DFT-LDA predicts that CuAlCr₂Te₆ (R3) has a net moment of 0.52 μB/atom.

PET-MAD-S 1.6 (machine-learned potential) gives Ga₂AlNSb₂ (I4̄m2) a bulk modulus of 68 GPa.

SevenNet-0+D3(BJ) (machine-learned potential) predicts that NaLaTi₂O₆ (Amm2) (remark: without LO-TO splitting) has a top optical phonon of 752 cm-1.

r2SCAN+D3(BJ) gives ordered AlSe₀.₅S₀.₅ (P3m1) a lattice constant a of 3.646 Å, a lattice constant c of 32.28 Å, a density of 2.949 g/cm³, a mean distance to the nearest neighbour of 2.373 Å, a shortest distance from Al to its first shell of neighbours of 2.330 Å and a longest distance from Al to its first shell of neighbours of 2.578 Å.

r2SCAN meta-GGA predicts that cubic KSnI₃ (under an applied pressure of 2 GPa) (remark: doubtful: the k-mesh, or the interpolation on it, may be too coarse) has a lowest optical phonon at the zone centre (negative if imaginary) of -39.09 cm⁻¹.

DFT (PBE) predicts that RbKMg₂F₆ (Fm3̄m) has a volume of 13.7 Å³/atom.

DFT (PBEsol) gives calcite-type ScBO₃ ([0001], [11̄00] shear strain component = +1.2%) (remark: doubtful: differences from other cells or methods may come from unequal k-meshes, smearings or other settings) a lowest optical phonon at the zone centre (negative if imaginary) of 172.4 cm⁻¹.

r2SCAN meta-GGA gives MgAl₂CGe (P3m1) (under an applied pressure of 6 GPa) a density of states within about 0.2 eV of the Fermi level of 0.120 states/eV per atom.

PET-MAD-S 1.6+D3(BJ) (machine-learned potential) predicts that ordered Al₀.₇₅Sc₀.₂₅N (P4̄3m) ([110] axis strained uniaxially by -1.6%) has an energy relative to the unstrained cell of 2.402 meV/atom and a uniaxial stress, positive in tension of -4.263 GPa.

RPBE predicts that cubic PbF₂ (remark: without LO-TO splitting) has a top optical phonon of 235 cm-1. Measurements on it find a highest zone-centre phonon of 257 cm⁻¹ (300 K, Raman scattering).

MACE-MPA-0 (machine-learned potential) gives AgInW₂O₈ (I4̄) (remark: without LO-TO splitting) a top optical phonon of 842 cm-1.

DFT (PBEsol) predicts that Nb₃CN₂ (C2/m) (-2.25% biaxial strain parallel to (001)) has a longest distance from C to its first shell of neighbours of 2.202 Å and a strain normal to the (001) plane of 2.173 %.